DFT results

According to HSE06, orthorhombic CsCaHfF₇ (Pbcm, #57) has a theoretical band gap of 8.67 eV.
Experiment gives Sr2GaNbO6 (I4/m) a band gap of 3.8 eV (powder, diffuse reflectance). At the GW (G₀W₀@r²SCAN) level, Sr2GaNbO6 (I4/m) shows a theoretical band gap of 5.46 eV.
In experiments on SnSe (orthorhombic layered (GeS type), Pnma), the band gap is 0.8 eV (single crystal, 300 K, optical reflectance). At the r²SCAN+rVV10 level, beta-SnSe shows a theoretical band gap of 0.29 eV.
As measured, ZnSe0.5Te0.5 (alloy, F-43m) has a band gap of 2.12 eV. According to HSE06, Zn2TeSe (P-4m2) has a theoretical band gap of 1.97 eV.